Calculated properties

| Formula | Space group | System | Method | Remark | Computed band gap [eV] | experiment |
|---|---|---|---|---|---|---|
| rhombohedral GaSCl | R3m, no. 160 | - | vdW-DF-cx | - | 2.47 | - |
| Ti2Zn | P63/mmc | - | HISS | - | 0.00 | - |
| PdSnF6 | R-3m | - | MS0 | - | 1.62 | - |
| orthorhombic CoAuIn | Imma, no. 74 | - | HSE06 | - | 0.00 | - |
| trigonal InAlP<sub>2</sub> | P3m1, no. 156 | at a pressure of 4 GPa | HSE06 | - | 2.16 | Al0.5In0.5P (alloy, F-43m): smallest direct gap 2.69 eV (film, 5 K) |
| rhombohedral LiIrS<sub>2</sub> | R-3m, no. 166 | - | WC | - | 0.99 | - |
| trigonal Sn<sub>3</sub>Ge<sub>2</sub>Si<sub>3</sub> | P3m1, no. 156 | at a pressure of 1 GPa | HISS | - | 0.00 | - |
| rocksalt CdO | - | - | TASK | - | 0.79 | optical gap 2.29 eV (polycrystal, direct, Burstein-shifted, electron concentration 0.9 to 1.6e20 cm-3, photocurrent quantum yield spectra) |
| rhombohedral Nb<sub>2</sub>V<sub>3</sub>Ni | R-3m, no. 166 | - | HSE06 | - | 0.00 | - |
| trigonal NbW<sub>2</sub>AlN<sub>4</sub> | P3m1, no. 156 | - | PBEsol | - | 0.00 | - |
| orthorhombic K<sub>2</sub>Cu<sub>2</sub>SSe | Amm2, no. 38 | - | LDA+U | - | 1.82 | - |
| trigonal HfSnSSe<sub>3</sub> | P3m1, no. 156 | at a pressure of 1 GPa | LDA | doubtful: the gap is so narrow that the bands may be crossed or inverted | 0.11 | - |